First-principles data

Compound  Space group  System  experiment  Functional  Remark  Result
GaAlSe2  I4/mcm  -  -  LDA  doubtful: it includes the strain energy of another functional's geometry  ΔE<sub>f</sub> -0.56 eV per atom
orthorhombic Ba<sub>2</sub>CdBi<sub>2</sub>  Cmc2<sub>1</sub>  -  -  HSE06  -  theoretical lowest direct band-gap energy E<sub>dir</sub> 0.469 eV
triclinic C<sub>26</sub>H<sub>26</sub>Br<sub>2</sub>N<sub>2</sub>O<sub>3</sub>  P-1  -  -  r²SCAN+D3(BJ)  -  ΔE<sub>f</sub> -0.10 eV per atom
tetragonal CoPt<sub>6</sub>In  P4/mmm  -  -  MACE-MPA-0 (machine-learned potential)  not the ground state  elastic constant C<sub>44</sub> 84.82 GPa; Poisson's ratio (Voigt–Reuss–Hill average) 0.356; polycrystalline longitudinal sound velocity 4.103 km s⁻¹; speed of sound (shear waves, polycrystal) 1.937 km s⁻¹; Debye temperature Θ<sub>D</sub> from the average sound velocity 259.6 K
rhombohedral tungsten(VI) chloride (WCl<sub>6</sub>)  R-3  [1-100], [11-20] shear strain component = +6.75%  -  HSE06+D3  -  theoretical lowest direct band-gap energy E<sub>dir</sub> 2.821 eV; m<sub>h</sub>* (harmonic average over directions) 3.184 m_e; energy difference ΔE with respect to the unstrained lattice 1.292 meV/atom; shearing stress 0.213 GPa
hexagonal Zr<sub>6</sub>FeBi<sub>2</sub>  P-62m  -  -  r²SCAN-L  -  ΔE<sub>f</sub> -0.30 eV per atom
cubic uranium trisilicide (USi<sub>3</sub>)  Pm-3m  -  density 8.15 g/cm³ (L12 type, X-ray), a = 4.036 Å (diffraction)  PBEsol  -  crystallographic density D<sub>x</sub> 8.466 g/cm3; mean distance to the closest neighbouring atom 2.817 Å; lattice parameter a 3.984 Å; average nearest-neighbor distance at the 12-coordinate Si site 2.817 Å
trigonal WV<sub>2</sub>Se<sub>4</sub>Te<sub>2</sub>  P3m1  spin polarization neglected  -  r²SCAN+D3(BJ)  doubtful: it includes the strain energy of another functional's geometry  ΔE with respect to the FM-initialized state 203.8 meV per V atom